Q: What does MACE-MPA-0 (machine-learned potential) give for MgScNiCu (F-43m)?
A: The incompressibility is 77 GPa.

Q: What does LAK give for the nickel gallium arsenide Ni5GaAs (P4/mmm, #123)?
A: The E_f is -0.22 eV/atom.

Task: estimate the r²SCAN result for the zinc aluminum bismuth telluride ZnAlBiTe (R3m, #160).
Answer: min. optical phonon freq. at Γ (imag. as negative) 39.48 cm⁻¹, average lattice thermal conductivity at 300 K 12.20 W/(m K), in-plane (⊥ c) lattice thermal conductivity at 300 K 11.93 W/(m K), lattice contribution to the c-axis thermal conductivity at 300 K 12.73 W/(m K) and lattice thermal conductivity (κxx + κyy + κzz)/3 at 300 K with one isotope per element 12.40 W/(m K)

Task: estimate the PET-OMat-S (machine-learned potential) result for the hafnium molybdenum tin sulfide HfMoSn2S8 (C2/m, #12) (pressure: 0.5 GPa).
Answer: average volume per atom 23.4 Å^3/atom

Experiment gives O7P2Zn2 (C2/c) a volume of 11.02 Å³/atom (350 K, diffraction).
Q: What does SCAN+rVV10 give for thortveitite-type O7P2Zn2?
A: The average volume per atom is 10.6 Å^3/atom.

Q: What does HSE give for CsInBr3 (Imm2)?
A: The computed band gap Eg is 3.61 eV.

Q: What does EAM (force field) give for intermetallic Ta4Au (I4/m, #87) (+2% isotropic strain within the (110) plane) (remark: without LO-TO splitting)?
A: The ω_max(Γ) is 145 cm⁻¹.

Q: What does GGA-PBEsol give for the tin lead oxide Sn5Pb3O12 (P1, #1)?
A: The Hill-averaged shear modulus GH is 40.70 GPa, the VRH-averaged elastic modulus E is 105.2 GPa, the highest Γ-point phonon frequency of the simulation cell is 603.2 cm⁻¹, the Pb2O3–Sn2O3 mixing energy (P21/c endmembers as reference) is 56.57 meV per atom, the VRH Poisson's ratio is 0.292 and the longitudinal wave velocity of the polycrystalline aggregate is 4.162 km/s.